r2SCAN meta-GGA run on tetragonal NdRbTe4 (P4/nbm) finished: ρ_calc = 5.49 g cm⁻³, ΔE vs. competing phases = -3 meV per atom
r2SCAN meta-GGA run on Ba3Ta2O7 (I4/mmm) finished: bulk modulus B0 = 147 GPa
r2SCAN meta-GGA run on trigonal BaCdGa4O8(0001) slab (P-31m) (remark: may be polar) finished: surface energy per unit area = 1.68 J/m2
r2SCAN meta-GGA run on γ-MoNi3 finished: transport spin polarisation Pt (negative for minority spin) = 0.00 %, ħω_p (minimum over directions) = 2.40 eV, ħω_p (largest principal component) = 5.69 eV, resistivity × mean free path (ρλ) = 10.4 10⁻¹⁶ Ω m², resistivity–mean free path product along the most favorable axis = 4.8 10⁻¹⁶ Ω m², highest ρλ among the transport axes = 28.6 10⁻¹⁶ Ω m²
r2SCAN's bands fitted to HSE06's (with spin-orbit coupling) run on antiperovskite NSbSr3 finished: Eg of the adopted band structure in HSE06 with spin-orbit interaction = 0.86 eV
r2SCAN meta-GGA run on trigonal Cr2GaMn3(10-10) slab (P-3m1) finished: surface energy per unit area = 1.69 J/m2
r2SCAN+D4 run on orthorhombic GeHfTe3(103) slab (Pnma) finished: surface energy per unit area = 0.16 J/m2
r2SCAN meta-GGA run on GaAsO4 (C2221) finished: V/N = 14.8 Å³/atom [experiment: GaAsO4 (P3121): volume = 13.63 Å³/atom (293 K, diffraction)]